Simulation summary

Compound & Symmetry & Case & Functional & Remark & Result & expt. \\
\hline
HfGeSi2O8 & P3m1 & - & DFT (PBE) & - & electron band mass 0.69 m_e & - \\
As1 Ga2 In4 P3 Sb2 & Cm & - & PET-OMAD-S (machine-learned potential) & - & average volume per atom 26.6 Å³/atom & - \\
TiSiO$_4$ (titanium orthosilicate) & P2 & -1.2% uniaxial strain along [010] & PBEsol+U & doubtful & hole eff. mass (directional harmonic avg.) 2.198 m_e & - \\
Hf3Nb2WN6 & Cmmm & at 5 GPa & PET-MAD-S 1.6 (machine-learned potential) & - & average volume per atom 10.9 Å³/atom & - \\
Cd4 Mg2 S3 Se3 & P3m1 & - & GLLB-SC & - & electron band mass 0.19 m_e & - \\
Si5 Sn1 & C2/m & - & GFN1-xTB (tight binding) & - & bulk modulus B$_0$ 77 GPa & - \\
Ta2WS6 & Cm & +0.75% biaxial strain in the (001) plane & PBE+D3(BJ) & - & longest W–X distance (X = first-shell neighbor) 2.426 Å; ε$_⊥$ (normal to the (001) plane) -0.199 % & - \\
diamond (carbon) & - & -1% biaxial strain in the (001) plane & DFT (PBEsol) & - & hole eff. mass (directional harmonic avg.) 0.337 m_e; strain energy per atom 4.333 meV per atom; average in-plane stress (tensile positive) -12.17 GPa & C (diamond, Fd-3m): hole mass 1.1 m_e (single crystal, 1e+16 carriers per cm³, 300 K, type IIb, p-type, optical) \\
Ag1 K5 S3 & P$\bar{6}$2m & -1.5% biaxial strain in the (0001) plane & MACE-MPA-0 (machine-learned potential) & - & strain energy per atom 2.902 meV per atom; average in-plane stress (tensile positive) -0.971 GPa & - \\
Zn6STe5 & P-4m2 & - & DFT (PBEsol) & - & formation energy from the elements -0.43 eV per atom & - \\
Hf4RuN5 & I4/mmm & - & DFT (PBE) & - & average volume per atom 11.4 Å³/atom & - \\
As4 Ca4 Ga1 Li1 & Cm & - & PET-OMat-S (machine-learned potential) & - & min. optical phonon freq. at Γ (imag. as negative) 78.55 cm^-1 & - \\
Co2 Fe1 & C2/m & - & EAM (force field) & - & average volume per atom 11.2 Å³/atom & - \\
anti-Ruddlesden-Popper Ca$_4$Sb$_2$O & - & - & PBEsol+D4+SOC & - & average volume per atom 24.4 Å³/atom & volume 25.53 Å³/atom (diffraction) \\
beta-silicon nitride & - & started as P63/m & GFN1-xTB (tight binding) & - & calculated minimum vertical band gap 5.208 eV & Si3N4 (c (cubic), Fd-3m): band gap 4.8 eV \\
TiNiSi & F-43m & - & DFT (r2SCAN) & - & c$_{44}$ 113.6 GPa; Poisson's ratio (Voigt–Reuss–Hill average) 0.245; longitudinal wave speed c$_L$ in a polycrystal 7.688 km/s; S-wave velocity of the polycrystalline material 4.469 km/s; Debye temperature from elastic constants 609.9 K & - \\
Fe2PtNiB2 & Fmm2 & - & PET-OMat-S (machine-learned potential) & - & average volume per atom 9.9 Å³/atom & - \\
rhombohedral BiFeO3 & R3c & -2% uniaxial strain along [0001] & PBE+U & - & magnetic moment per atom 0.00 μB per atom & BiFeO3 (perovskite): saturation moment per atom 0.01 μB (in a saturating field, 5 K, weak ferromagnetism of canted antiferromagnet, epitaxial film, SQUID magnetometry) \\
LaMg2Ge2 & P-3m1 & on the lattice of LaAl2Ge2 & DFT (PBEsol) & - & mean nearest-neighbour distance 2.697 Å; ⟨d⟩ from the Mg site to its 4 NNs 2.646 Å & - \\
GaAlN2 & R3m & - & SevenNet-0 (machine-learned potential) & - & formation energy from the elements -0.98 eV per atom & - \\
Sc6MgCdC2 & Fm-3m & +1.5% biaxial strain in the (001) plane & MACE-MPA-0 (machine-learned potential) & - & average volume per atom 19.4 Å³/atom & - \\
Pt3 Se10 Ti2 & P$\bar{3}$m1 & - & DFT (PBE) & doubtful & mean density of states in a window of roughly ±0.4 eV centred on E$_F$ 0.297 states/eV per atom & - \\
Al1 As2 Li1 O7 & C2 & - & DFT (PBEsol) & - & ⟨d⟩ from the Al site to its 6 NNs 1.902 Å & - \\
C5 Ge1 Si4 & I$\bar{4}$m2 & +1.2% uniaxial strain along [110] & r²SCAN+D3(BJ) & - & strain energy per atom 1.617 meV per atom; uniaxial tensile stress (negative in compression) 4.138 GPa & - \\
PtNiCu2 & R3m & - & MACE-MPA-0 (machine-learned potential) & - & average volume per atom 12.9 Å³/atom & - \\
TiS2 & - & sheet & DFT (LDA) & - & workfunction 5.94 eV & - \\
AsGaSe2Te & R3m & - & r²SCAN+D3(BJ) & - & average volume per atom 24.2 Å³/atom & - \\
C5 Hf4 W1 & R$\bar{3}$m & -0.5% biaxial strain in the (0001) plane & MACE-MPA-0 (machine-learned potential) & - & average volume per atom 12.0 Å³/atom & - \\
CuAu-ordered Ga$_2$AsSb & P$\bar{4}$m2 & -2.4% biaxial strain in the (001) plane & DFT (LDA) & - & min. optical phonon freq. at Γ (imag. as negative) 60.54 cm^-1 & - \\
Mo1 S3 Se1 W1 & P3m1 & -1.5% uniaxial strain along [0001] & PET-OMat-S+D3(BJ) (machine-learned potential) & - & average volume per atom 17.9 Å³/atom & - \\
Ca1 Na5 P3 Sr1 & I$\bar{4}$m2 & - & PET-OMat-S+D3(BJ) (machine-learned potential) & - & min. optical phonon freq. at Γ (imag. as negative) 33.47 cm^-1 & - \\
Ge1 Hf4 O16 Si1 Zr2 & P$\bar{4}$m2 & - & DFT (PBE) & - & hole eff. mass (directional harmonic avg.) 3.217 m_e & - \\